Formula; Space group; System; Method; Remark; Calculated E_g (direct) [eV]; measured
K2TaNbO6; Fm-3m, No. 225; -; HSE06@PBE; -; 3.709; -
Cu4NCl; P-43m; -; DFT (PBE); -; 0.984; -
As2STe2; -; 2D form; PBE+D3(BJ); -; 0.768; -
SnGeO4; Cmmm, No. 65; uniaxial [100] strain of +4.5%; GW (G0W0@LDA); -; 2.490; -
CaCd2P2; P-3m1, No. 164; external pressure of 1.5 GPa; GW (G0W0@PBE); -; 1.518; CaCd2P2 (P-3m1) at ambient pressure: band gap 1.58 eV (powder, photoluminescence)
Al5BN6; R3, No. 146; under biaxial strain of -0.5% in the (0001) plane; DFT (PBE); -; 4.488; -
Y2HfSiO7; Cm, No. 8; -; HSEsol; -; 6.256; -
In5GaN6; P3m1, No. 156; uniaxial [11-20] strain of -2%; r2SCAN+rVV10; doubtful: the gap is so narrow that the bands may be crossed or inverted; 0.077; -
LiScS2; R-3m; -; GW (G0W0@PBE); -; 4.213; -
calcium difluoride; Fm-3m, No. 225; uniaxial [001] strain of +0.5%; PBE0@PBE; -; 10.24; unstrained CaF2 (Fm-3m): smallest direct gap 12.1 eV (far-UV reflectance)
hexagonal La2O3; P-3m1; -3% biaxial strain in the (0001) plane, other dimensions held; WC; -; 3.803; La2O3 (C-form, Ia-3): optical gap 5.6 eV (film, onset of strong absorption, UV absorption edge)
MoSeTe; -; 2D form; HSE06 hybrid DFT; -; 1.772; -
LaBiGa2O6; P-3m1, No. 164; using the LaBiAl2O6 cell parameters; DFT (PBE); -; 2.703; -
strontium magnesium molybdenum oxide; I4/m, No. 87; uniaxial [100] strain of +2.4%; revPBE; -; 2.287; unstrained Sr2MgMoO6 (I4/m): band gap 2.7 eV (powder, diffuse reflectance)
Sn2AsBr; Pmn21, No. 31; -; HSE06 hybrid DFT; -; 1.093; -
Ce2ZrO6; P-3m1, No. 164; -; optB88-vdW; -; 1.800; -
GeSi7; Cm, No. 8; -; HSE06 hybrid DFT; -; 1.552; -
hafnium zirconate; P21, No. 4; under biaxial strain of -2.4% in the (001) plane; PBE0@PBE; -; 6.547; -
chlorargyrite (silver monochloride); -; using the NaCl cell parameters; DFT (PBE); -; 2.770; unstrained AgCl (Fm-3m): smallest direct gap 5.1 eV (roughly, at an unstated temperature, from the absorption edge)
alpha-tricadmium tellurate; -; under biaxial strain of +1% in the (001) plane; HSE06@PBE; -; 2.109; -
boron antimonide; F-43m, No. 216; -; GW (G0W0@PBEsol); -; 3.309; -
SbSI; Pnma; +2.25% uniaxial strain along [001]; PBE+D3(BJ); -; 1.655; unstrained SbSI (paraelectric, Pnma): smallest direct gap 1.88 eV (along c, 298 K, E parallel to c, absorption edge)
In2AlP2As; P3m1; -; HSE06 hybrid DFT; -; 1.336; -
Ge5SiN8; F-43m, No. 216; under biaxial strain of -1% in the (001) plane; HSE06@PBE; -; 3.103; -